Formula  Symmetry  System  Theory  Remark  Result  experiment
Sn3Ge3SeS3Te2  Cm  -  PET-OMat-S (machine-learned potential)  -  arithmetic mean of the Voigt and Reuss shear moduli 14.71 GPa; E_VRH 37.60 GPa; largest normal-mode wavenumber at the simulation cell's Brillouin-zone center 223.2 1/cm; alloy formation enthalpy from the Cm parent compounds Sn3Ge3Se4Te2 and Sn3Ge3S4Te2 -0.206 meV/atom; ν (Hill average) 0.278; polycrystalline longitudinal elastic wave velocity v_l 3.027 km s⁻¹  -
theta-Al2O3  C2/m  substitutional molybdenum impurity at the aluminum site (Mo_Al) (6-fold site), substitution level 1/12  GAM  doubtful: differences from other cells or methods may come from unequal k-meshes, smearings or other settings  largest on-site spin moment 2.576 Bohr magnetons  -
SnI2O6F2  P21  -  optB88-vdW  -  calculated E_g 3.48 eV  band gap = 4.08 eV
Nb5VIrAu  Pmm2  -  DFT (PBEsol)  -  polycrystalline longitudinal elastic wave velocity v_l 5.489 km s⁻¹; v_t (polycrystal) 2.841 km s⁻¹; Θ_D (elastic) 372.2 K  -
Nb3Mo  P4/mmm  neutral molybdenum-site vacancy (V_Mo), 32-atom host supercell, Mo-rich regime  r2SCAN meta-GGA  -  ΔE_f 3.15 eV  -
Tl2MnSnCl6  R-3  -  DFT (PBEsol)  not the ground state  mean atomic volume 27.5 Å^3/atom  -
SrCaZn2O4  Pmn21  -  DD-r²SCANH  -  calculated E_g 4.74 eV  -
Sr3Bi2  R-3c  substitutional tin impurity at the bismuth site (Sn_Bi), substitution level 1/12  HSE06 hybrid DFT  -  calculated max. energy gap near E_F 0.458 eV; calculated electronic gap between occupied and empty levels 0.458 eV; total spin moment m_s of the cell 1 Bohr magnetons; largest on-site spin moment 0.391 Bohr magnetons  -
Ga3AsSb2  Pmm2  neutral arsenic interstitial (As_i), relative to the pure elements, supercell of 24 atoms  DFT (PBEsol)  doubtful  ΔE_f 1.96 eV  -
CsTiSeS2  P-1  (110) surface, 3.4 Å film  r2SCAN meta-GGA  -  IP 3.36 eV  -
TiSnPt2Se8  P3m1  neutral tin on the platinum site (Sn_Pt) (site 1 of 2), relative to the pure elements, supercell of 36 atoms  HSE06+D3(BJ)  doubtful: it includes the strain energy of another functional's geometry  ΔE_f -0.24 eV  -
MgRuNiAl  F-43m  neutral Mg-on-Ni antisite, 32-atom cell  r2SCAN meta-GGA  -  D(E) averaged from about 0.4 eV below to about 0.4 eV above E_F 0.362 states/eV per atom  -